Calculations on cubic PbZrO3 (space group Pm-3m) (initialized in Pm-3m symmetry) with GGA-PBE yield a density of 7.892 g/cm³, a mean distance to the nearest neighbour of 2.262 Å, a lattice constant a of 4.177 Å and a shortest distance from Pb to another atom of 2.954 Å. In experiments on it, the density is 7.9826 g/cm³ (cubic perovskite, 520 K, X-ray density from lattice constant) and a = 4.16 Å (cubic perovskite, paraelectric, 523 K).
With GGA-PBEsol, we obtain for antiperovskite Ti3AlN (ε_biax = +1.5% in the (001) plane) a volume of 13.9 Å³/atom.
With GGA-PBEsol, we obtain for Sn5Ge6Si3 (space group R3m) (ε_biax = -1.5% in the (0001) plane) a volume of 25.6 Å³/atom.
Calculations on InI3 (space group P21/c) with DFT-LDA yield a computed band gap of 1.73 eV. Measurements on it find an optical gap of 2.71 eV (from a Tauc plot for indirect transitions, at an unstated temperature, by diffuse reflectance, on a powder).
With PBE+U, we obtain for Gd2Ru3Rh2B4 (space group Pbam) a volume of 13.0 Å³/atom.
With PET-OMat-S (machine-learned potential), we obtain for InAl6Sb7 (space group R3m) a volume of 31.1 Å³/atom.
With PET-OMAD-S (machine-learned potential), we obtain for AlP (space group Fm-3m) (using the AlAs cell parameters) (remark: without LO-TO splitting) a highest zone-center phonon frequency of 111 cm-1. In experiments on unstrained AlP (sphalerite, F-43m), the zone-centre TO phonon is 439 cm⁻¹ (298 K).
With r²SCAN, we obtain for cubic CsO4Cl (space group F-43m) (-1% uniaxial strain along [110]) (remark: doubtful) a hole mass (harmonic mean over directions) of 3.600 m_e.
Calculations on Bi2Te3-type In2Te3 (space group R-3m) with PBE+D3(BJ) yield a density of states at the Fermi level of 0.239 states/eV per atom.
Calculations on half-Heusler ZrCoAs with GGA-PBE yield a hole mass (harmonic mean over directions) of 1.222 m_e, a shear modulus (Hill average) of 82.34 GPa, a Young's modulus (Hill average) of 209.3 GPa, an elastic constant C11 of 271.6 GPa and an elastic constant C12 of 92.78 GPa.
Calculations on ordered CdSe0.5Te0.5 (space group P3m1) (ε_biax = +0.8% in the (0001) plane) with bond-order (force field) (remark: without LO-TO splitting) yield a highest zone-center phonon frequency of 213 cm-1.
Calculations on BaFe2HfO6 (space group P4/mmm) (using the BaAl2HfO6 cell parameters) with GGA-PBEsol (remark: doubtful) yield a net magnetic moment of 0.40 μB/atom.